Simulation summary

DFT (PBEsol) predicts that Al7InB2N4As6 in Pm has a volume per atom of 15.6 Å3/atom.
r2SCAN meta-GGA predicts that ordered Al0.25Sc0.5Ga0.25N in P2/m has a volume per atom of 10.1 Å3/atom.
PET-MAD-S 1.6 (machine-learned potential) predicts that ordered Ba0.5Sr0.5InP in Imma has a volume per atom of 31.3 Å3/atom.
SevenNet-l3i5+D3(BJ) (machine-learned potential) predicts that lithium sodium carbonate in P63/mmc has a volume per atom of 11.9 Å3/atom. As measured, NaLiCO3 (P1) has a volume of 10.78 Å³/atom (295 K, diffraction).